In3GaGe4O14 [R-3m] by r2SCAN -> ΔE_f -1.85 eV atom⁻¹
tetragonal HfZnBi [I4/mmm], +4.5% [110]/[001] shear strain by PET-OMAD-S (machine-learned potential) -> energy difference ΔE with respect to the unstrained lattice 4.774 meV per atom, shear stress σ_s 1.645 GPa
tetragonal Ni9GeSb2 [P4/mmm], uniaxial strain ∥ [001]: -1% by PET-OMat-S (machine-learned potential) -> energy difference ΔE with respect to the unstrained lattice 0.551 meV per atom, uniaxial normal stress (compression negative) -1.456 GPa
monoclinic Ag2ZnSnS3Te [Cm], +3% [100]/[010] shear strain by MACE-MPA-0 (machine-learned potential) -> energy difference ΔE with respect to the unstrained lattice 0.449 meV per atom, shear stress σ_s 0.188 GPa
trigonal Hf3Si2N [P-3m1] by optPBE-vdW -> ΔE_f -0.78 eV atom⁻¹
orthorhombic Cu2Te [Cmcm], ε_biax = -1% in the (010) plane by r²SCAN+D4+SOC -> density of states within about 0.2 eV of the Fermi energy 0.423 states/eV per atom, energy difference ΔE with respect to the unstrained lattice 0.436 meV per atom, average in-plane stress (σ_xx + σ_yy)/2 (tensile > 0) -0.377 GPa
hexagonal GeTe [P6_3/mmc] by PBEsol -> mean atomic volume 26.2 Å3/atom; vs experiment: GeTe (Fm-3m): volume = 26.81 Å³/atom (diffraction)
hexagonal BN [P-6m2], uniaxial strain ∥ [1-100]: +2% by GFN1-xTB (tight binding) -> energy difference ΔE with respect to the unstrained lattice 8.658 meV per atom, uniaxial normal stress (compression negative) 14.86 GPa